DFT results

With WC, we obtain for FeCoAgPb (F-43m) (on the lattice of FeCoCuPb) a computed energy band gap of 0.00 eV.
Calculations on NaLiNb2O6 (R3, #146) with DFT-r2SCAN yield a computed energy band gap of 3.66 eV.
Calculations on tetragonal SnO (under biaxial strain of -1.6% in the (001) plane) with revPBE+D3(BJ) yield a computed energy band gap of 0.00 eV. In the lab, unstrained SnO (P4/nmm) shows a band gap of 0.7 eV.
Calculations on SrHgPCl (Pmm2, #25) with DFT-PBE yield a conduction-band effective mass of 0.30 m0.
Calculations on Ge5Si9 (R3m) (+1.5% uniaxial strain along [0001], other dimensions held) with DFT (LDA) yield a computed energy band gap of 0.36 eV.
Calculations on Ga2PAs (Cm, #8) (under uniaxial strain of -1.5% in the [100] direction) with rSCAN yield a computed min. direct gap of 1.270 eV. Experiment gives GaP0.5As0.5 (alloy, F-43m) a smallest direct gap of 2.04 eV (polycrystal, 1e+17 carriers per cm³, 300 K, electroreflectance).
Calculations on NaZnAs (P4/nmm, #129) (under biaxial strain of +0.75% in the (001) plane) with DFT-PBE yield a lowest zone-center optical phonon frequency (negative if imaginary) of 52.88 cm-1.
Calculations on IrMn (C2/m, #12) with DFT-PBEsol yield an a-axis length of 4.613 Å, a b of 2.683 Å, a c-axis lattice parameter of 4.481 Å, a D_calc of 15.77 g/cm³, an avg. NN distance rNN of 2.603 Å and a β (conventional cell) of 110.2 degrees.
With DFT-r2SCAN, we obtain for TaNb2BiO10 (Amm2, #38) (keeping the TaNb2VO10 lattice) (remark: doubtful) a hole effective mass (harmonic mean over directions) of 1.695 m0.
Calculations on AgCu2N (P4/mmm, #123) with DFT-PBEsol yield a ΔHf of 0.35 eV/atom.
With TPSS, we obtain for TiNi3Si3Ge (Pm, #6) (remark: doubtful: it includes the strain energy of another functional's geometry) a ΔHf of -0.36 eV/atom.
Calculations on MoCrNi2 (P4/mmm, #123) (under biaxial strain of -1.2% in the (001) plane) with PET-MAD-S 1.6 (machine-learned potential) yield an average volume per atom of 11.7 Å3/atom.
With r²SCAN+D4, we obtain for Cu2ClI (P4mm) a ΔHf of -0.42 eV/atom.
Calculations on Pb2FeNbO6 (Fm-3m, #225) (ferromagnetic (111) planes stacked antiferromagnetically) with DFT-PBE yield an average volume per atom of 13.2 Å3/atom.
Calculations on AlInN2 (Cm, #8) (under biaxial strain of +1.5% in the (001) plane) with DFT-r2SCAN yield an average volume per atom of 13.0 Å3/atom.
With SevenNet-l3i5 (machine-learned potential), we obtain for PbAl2B2O7 (R32, #155) (remark: without LO-TO splitting) an ω_max(Γ) of 1226 cm-1.
Calculations on SnSi4C5 (I-4m2) (at 10 GPa) with DFT-PBEsol (remark: doubtful) yield an average high-frequency dielectric constant of 7.456.
With PET-OMat-S (machine-learned potential), we obtain for HgZnSe2 (P63mc, #186) an average volume per atom of 27.1 Å3/atom.
Calculations on CdHgZn2S4 (Cm) (-3.6% biaxial strain in the (010) plane, other dimensions held) with PBE0@PBE yield a computed energy band gap of 2.78 eV.
Calculations on hexagonal La2O3 (P-3m1, #164) (under uniaxial strain of +2% in the [0001] direction) with PET-OMat-S+D3(BJ) (machine-learned potential) yield an average volume per atom of 16.4 Å3/atom. Experimentally, unstrained La2O3 (Ia-3) has a volume of 18.62 Å³/atom (diffraction).
With DFT-PBEsol, we obtain for Li2VSe2 (P-4m2, #115) (ordering with P-4m2 symmetry, 33% of pairs unlike) an a-axis length of 4.083 Å, a c-axis lattice parameter of 5.881 Å, a D_calc of 3.772 g/cm³ and an avg. NN distance rNN of 2.511 Å.
Calculations on NbN (P63mc, #186) with DFT-r2SCAN yield a near-Fermi-level density of states (DOS, window half-width ≈ 0.2 eV) of 0.253 states/eV per atom and an average Fermi velocity of 3.402 10⁵ m/s.
With WC, we obtain for OsAgS3 (R3c, #161) (under biaxial strain of +2% in the (0001) plane) a near-Fermi-level density of states (DOS, window half-width ≈ 0.2 eV) of 0.695 states/eV per atom, a strain energy of 4.786 meV atom⁻¹ and a mean in-plane stress (negative in compression) of 2.285 GPa.
Calculations on ZrSSe (P3m1, #156) with PET-OMat-S+D3(BJ) (machine-learned potential) yield a C44 of 15.30 GPa and a Hill-averaged Poisson ratio of 0.226.